Simulation summary

Formula	Space group	Case	Method	Remark	Result	experiment
VO3	C2/m	-	r²SCAN+D3(BJ)	-	maximum site-projected spin moment 0.653 μ_B	-
tetragonal ZnV2O4	-	-	HSE06	not the ground state	maximum site-projected spin moment 1.661 μ_B	ordered moment = 0.65 μB (for V, 1.8 K, neutron powder diffraction)
Eu2CN2Cl2	C2/m	-	r2SCAN	-	maximum site-projected spin moment 6.850 μ_B	-
TaCrGaC(11-20) surface	P-3m1	thickness t = 4.5 Å	r2SCAN	doubtful: the cell's symmetry or starting geometry may have kept it from a lower structure	maximum site-projected spin moment 1.795 μ_B	-
NaYCoWO6	P21	-	r²SCAN+rVV10	-	maximum site-projected spin moment 2.628 μ_B	-
CuMnBr6	C2/m	bismuth substitutional on copper, 1-in-4 replacement	rVV10	-	maximum site-projected spin moment 2.934 μ_B	-
CuNb2O6	P-1	(100) surface, 3.6 Å film	PBEsol+SOC	not the ground state	maximum site-projected spin moment 0.574 μ_B; largest orbital moment magnitude on any atom 0.099 μ_B	-
RbCo3O6(010) surface	C2/m	thickness t = 8.4 Å	HSE06	-	maximum site-projected spin moment 2.144 μ_B	-
MgHfTi2O7	C2	neutral Ti interstitial, 33-atom cell	PBEsol	-	maximum site-projected spin moment 0.614 μ_B	-
francium astatide	Pm-3m	neutral francium interstitial, calculated in a cell of 32 atoms	RS-DDH	-	maximum site-projected spin moment 0.008 μ_B	-
ErAgW2O8	C2/m	-	PBEsol+SOC	doubtful	maximum site-projected spin moment 2.738 μ_B; largest orbital moment magnitude on any atom 3.213 μ_B	-
TaNbV2O6	R3	W substituting for Ta, 1 in 4	PBEsol	-	maximum site-projected spin moment 1.661 μ_B	-
TmAl3B4O12	R32	-	r2SCAN	-	maximum site-projected spin moment 1.954 μ_B	-
La2FeAlO6(100) surface	I4/m	thickness t = 10.8 Å	PBEsol	not the ground state; doubtful: the result may have an error that comes from the set-up or the analysis	maximum site-projected spin moment 3.847 μ_B	-
UCrO4(001) surface	P21/c	thickness t = 10.7 Å	MS-PBEl	-	maximum site-projected spin moment 2.803 μ_B	-
Ca3Mn2O7	Cmc21	-	r²SCAN+rVV10	not the ground state	maximum site-projected spin moment 2.571 μ_B	-
HfCrRuAl(110) surface	F-43m	thickness t = 11.0 Å	r2SCAN	-	maximum site-projected spin moment 3.588 μ_B	-
RbNdO2	R-3m	-	mBEEF	-	maximum site-projected spin moment 2.717 μ_B	-
NiC2N2S2	C2/m	-	PBEsol+SOC	-	maximum site-projected spin moment 1.287 μ_B; largest orbital moment magnitude on any atom 0.102 μ_B	ordered moment = 1.75 μB (for Ni, 1.5 K, neutron powder diffraction)
La2CoMnO6	R-3	(11-20) surface, 5.5 Å film	HSE06	-	maximum site-projected spin moment 3.325 μ_B	-
FeBi2HfO6	P21/c	-	AM05	-	maximum site-projected spin moment 3.562 μ_B	-
Zr2TiVS8	P-3m1	-	LDA	-	maximum site-projected spin moment 1.319 μ_B	-
Sc2CuS2Te2O14	P-1	-	r2SCAN	-	maximum site-projected spin moment 0.675 μ_B	-
EuBi2O4Cl	P4/mmm	-	HSE12	-	maximum site-projected spin moment 5.983 μ_B	-